r²SCAN gives ordered Mg$_{0.25}$Hg$_{0.5}$Zn$_{0.25}$S [P$\bar{4}$m2] a net magnetic moment of 0.00 μB per atom.
HSE predicts that CrLi$_{2}$O$_{3}$ [C2/m] has a net magnetic moment of 0.00 μB per atom.
r²SCAN gives KCa7 [Fm-3m] a least plasma energy over polarisations of 4.08 eV, a share of sunlight that a flat surface absorbs of 23 %, a plasmonic quality −ε1/ε2 at 633 nm of 2.58, a reflectance at 633 nm of 80 %, a transmittance of daylight through a film 10 nm thick of 70 % and a contrast of the reflectance between polarisations at 633 nm of 0 points.
r²SCAN predicts that ordered Hf$_{0.4}$Zr$_{0.6}$Si [Cmcm] has a formation energy of -0.93 eV per atom.
r²SCAN predicts that ThNBr [P4/nmm] has an electronic permittivity of 5.38, a lowest optical vibration at Γ of 70 cm⁻¹, a highest vibration at Γ, with the longitudinal shift of 634 cm⁻¹ and a least principal static permittivity of 8.53.
PBE0 predicts that La2MgZrO6 [P21/m] has a band gap by PBE0 of 6.25 eV.
r2SCAN+rVV10 gives ClCsO$_{6}$P$_{4}$ [P6/mmm] a net magnetic moment of 0.00 μB per atom.
anisotropic Eliashberg theory in r2SCAN predicts that ordered PtHg$_{0.5}$Cd$_{0.5}$ [P4/mmm] has a superconducting temperature by anisotropic Eliashberg theory in r2SCAN of 0.0 K.
r2SCAN+rVV10 predicts that As$_{6}$Re$_{3}$Sn [I4/mmm] has a volume of 17.2 Å³ per atom.
r²SCAN predicts that erbium orthotantalate [I4$_{1}$/amd] has a density of 7.99 g/cm³ and an energy above competing phases of 157 meV/atom.
r2SCAN+D4 predicts that GaTeBr3Cl4 [P3] has a quadrupole resonance frequency of ⁷⁹Br of 242.6 MHz.
the Bethe-Salpeter equation (on r2SCAN's bands) predicts that F$_{7}$GaN$_{4}$O$_{4}$ [P1] has a binding energy of the lowest singlet exciton by the Bethe-Salpeter equation of 3.179 eV and a splitting between the lowest singlet and triplet excitons of 737.2 meV.
r2SCAN+rVV10 gives CsHgO [I4/mmm] a net magnetic moment of 0.00 μB per atom.
GGA-PBEsol predicts that CuOSSc [P4/nmm] has an electronic permittivity of 8.87, a lowest optical vibration at Γ of 43 cm⁻¹ and a highest vibration at Γ, with the longitudinal shift of 619 cm⁻¹.
r²SCAN gives Tc3B4C [P63/mmc] a computed band gap of 0.00 eV.
r²SCAN gives FeRhIr4 [Cmmm] a formation energy of -0.07 eV per atom.
r²SCAN gives Ac2MgSnO6 [P21/c] a density of 8.52 g/cm³, an energy above competing phases of -59 meV/atom and a cohesive energy of 5.98 eV/atom.
LDA predicts that GePPd$_{2}$Sr$_{2}$ [P$\bar{6}$m2] (compare: mixture) has a volume in LDA of 21.92 Å³ per atom and a formation energy in LDA of -0.888 eV per atom.
r²SCAN predicts that K2Na2Li2Te5 [Imm2] has a net magnetic moment of 0.00 μB per atom.
r²SCAN gives MgHfBi [I4/mmm] a density of 9.47 g/cm³, an energy above competing phases of 14 meV/atom, a cohesive energy of 3.75 eV/atom and a states at Fermi level of 0.32 per eV per atom.
r²SCAN predicts that BaSrMg2Rh [Pmmn] has a density of 3.73 g/cm³, an energy above competing phases of 5 meV/atom, a cohesive energy of 2.80 eV/atom and a states at Fermi level of 0.66 per eV per atom.
r2SCAN+rVV10 predicts that AgBa$_{2}$KO$_{4}$ [I4/mmm] has a formation energy of -1.91 eV per atom.
Experiment gives Ag2O (Pn-3m) a density of 7.143 g/cm³ and a cohesive energy of 849.32 kJ/mol (enthalpy of atomisation at 298 K). r²SCAN gives anti-CdI2-type argentous oxide a density of 9.02 g/cm³, an energy above competing phases of 94 meV/atom, a cohesive energy of 2.91 eV/atom and a states at Fermi level of 0.46 per eV per atom.
r2SCAN+rVV10 gives Be$_{2}$Ni$_{2}$Y [I4/mmm] a density of 5.71 g/cm³, a cohesive energy of 4.71 eV/atom and a states at Fermi level of 0.428 per eV per atom.
r2SCAN, from the optical spectrum gives MgPd4Ga3 [Im-3m] a plasma energy of the free electrons of 7.25 eV.
phonons alone in r2SCAN, at 300 K gives Li7Pd2 [P-3m1] a mean free path of electrons at 300 K in r2SCAN of 10.8 nm.
r²SCAN predicts that Cu2CoAlO4 [P2/m] has a formation energy of -1.70 eV per atom.
When Au2Y3 (P4/mbm) is measured, the volume is 25.38 Å³/atom (293 K, diffraction). LDA gives Au$_{2}$Y$_{3}$ [P4/mbm] a volume of 23.6 Å³ per atom.
r²SCAN predicts that Na$_{2}$O$_{6}$TiW [P2$_{1}$/c] has a computed least direct gap of 2.07 eV.
r²SCAN predicts that GeI$_{2}$La$_{2}$ [P$\bar{3}$m1] has an electronic permittivity by r2SCAN of 10.48.
r2SCAN+U predicts that trichromium tetroxide [I4$_{1}$/amd] has a computed least direct gap of 1.61 eV.
r2SCAN+rVV10 predicts that ordered InSe$_{0.5}$S$_{0.5}$ [C2] has a volume of 24.0 Å³ per atom.